DFT results

Calculations on Pt₂Al₃ (space group P-3m1) with PBEsol yield a lattice parameter a of 4.2044 Å and a length of lattice vector c of 5.1843 Å. Experimentally, Pt2Al3 (P-3m1) has a = 4.209 Å (hexagonal).
Calculations on polar orthorhombic (space group No. 29) ZrO₂ co-substituted with Y (3.12% of cation sites) and Sc (3.12% of cation sites) plus compensating O-site vacancies (1.56% of O sites) (fully relaxed, single Zr₃₀YScO₆₃ SQS) with PBEsol (remark: not checked against measurements) yield a lattice parameter a of 5.256 Å, a unit-cell dimension along the b axis of 5.060 Å and a unit-cell dimension along the c axis of 5.091 Å.
With r2SCAN, we obtain for Heusler Cu₂ZrIn a lattice parameter a of 6.387 Å. Experiment gives it a = 6.37 Å (diffraction).
Calculations on Lu-doped layered hexagonal Ga₀.₇₅Sc₀.₂₅N (4.17% of cation sites, layers held flat) (fully relaxed, single Ga₃₄Sc₁₂Lu₂N₄₈ SQS) with r2SCAN (remark: not checked against measurements) yield a lattice parameter a of 3.443 Å and a unit-cell dimension along the c axis of 4.600 Å.